First-principles data

Task: estimate the LDA result for a film, in (111) orientation, of gold (about 7 Å thick, with Ni for the outermost Au).
Answer: density of states N(E) averaged over approximately E_F ± 0.2 eV 2.228 states/eV per atom, spin polarization near the Fermi level -80.62 % and maximum spin magnetic moment on a single atom 0.655 μ_B

When bulk GeS (Pnma) is measured, the smallest direct gap is 1.6 eV (single crystal, room-temperature absorption).
Q: What does PBEsol give for the (11-20) face of germanium monosulfide [R3m] (16.9 Å film)?
A: The calculated direct band gap is 0.639 eV.

Q: What does PBE+D3(BJ) give for TiSn2S6 [C2/m]?
A: The lattice constant a is 18.79 Å, the b lattice parameter is 3.571 Å, the unit-cell edge length c is 5.708 Å, the calculated density is 4.144 g/cm^3, the mean NN distance is 2.500 Å and the conventional unit-cell parameter β is 91.09 °.

Task: estimate the PBE result for the (001) surface of MoGeSi [Cmcm] (4.6 Å film).
Answer: vacuum work function 4.29 eV

Task: estimate the r2SCAN result for the point defect P_As in zincblende aluminum arsenide [F-43m] (1 in 16).
Answer: lattice constant a 5.664 Å, average bond length at the dopant site (4 nearest neighbors) 2.391 Å and relative change in volume per atom -0.696 %

Task: estimate the MACE-MPA-0 (machine-learned potential) result for the point defect V_Si^0 (next to 4 Co and 6 Si) in PdCo3Si8 [Cmmm] (24-atom cell, from the pure elements).
Answer: defect formation enthalpy ΔH_f 1.67 eV

Q: What does LDA give for the (11-20) face of In2NP [P3m1] (9.7 Å film)?
A: The calculated direct band gap is 0.419 eV.

Task: estimate the HSE06@PBE result for a sheet of HAlO2 [Cmc21] (2 layers).
Answer: calculated VBM–CBM gap 6.05 eV

Task: estimate the PBEsol result for the point defect Se_P (next to 3 Al and 1 Ga) in ordered Ga0.5Al0.5P [R3m] (under +4.5% of biaxial strain in the (0001) plane ({111} on the underlying cubic axes), 1 in 14).
Answer: substitutional energy 0.29 eV

Task: estimate the PBE result for a neutral Mn-on-Ca antisite in CaMn2O4 [C2/c] (28-atom cell, from the pure elements).
Answer: defect formation enthalpy ΔH_f 4.25 eV

Task: estimate the RPBE result for the (110) face of B2 nickel monoaluminide (12.1 Å film) (remark: doubtful: it includes the strain energy of another functional's geometry).
Answer: surface formation energy 1.36 J/m²

Task: estimate the PBE+D3(BJ) result for Ta2MoReS8 [Cm].
Answer: lattice constant a 12.04 Å, b lattice parameter 3.221 Å, unit-cell edge length c 11.12 Å, calculated density 7.025 g/cm^3, mean NN distance 2.412 Å and conventional unit-cell parameter β 98.98 °

Experimentally, GaSb (F-43m) has a formation enthalpy of -45.91 kJ/mol (298 K, tin solution calorimetry).
Q: What does PBE give for zincblende gallium antimonide [F-43m]?
A: The ΔH_f is -0.17 eV/atom.

Q: What does PBE+D3(BJ) give for a two-dimensional crystal of ordered InSbSe1.5Te1.5 [Cm] (1 layer)?
A: The calculated VBM–CBM gap is 0.52 eV.

Q: What does PBE give for Pb3ZrHfSnO9 [Pm]?
A: The hole effective mass m_h* harmonically averaged over directions is 0.740 m_e.

Task: estimate the PBE result for the (110) surface of Hf2PtCu [P4/mmm] (7.0 Å film).
Answer: calculated VBM–CBM gap 0.00 eV